CuGaO₅P (C2/m, monoclinic)
functional: DFT-r2SCAN
B_0: 78 GPa

kagome-staircase V₂Co₃O₈
functional: r²SCAN+U+rVV10
cell volume per atom: 10.9 Å^3/atom
experiment: volume = 11.07 Å³/atom (diffraction)

TiVMo (Pnma)
functional: DFT-r2SCAN
ρ: 7.07 g/cm³
E_hull (compound itself excluded from the hull): 56 meV per atom
E_coh: 5.04 eV per atom
total density of states (TDOS) at E_F: 1.02 per eV per atom

potassium sodium beryllium antimonide KNa₂Be₃Sb₃ (P6̄2m, hexagonal)
functional: HSEsol
calculated E_g: 0.93 eV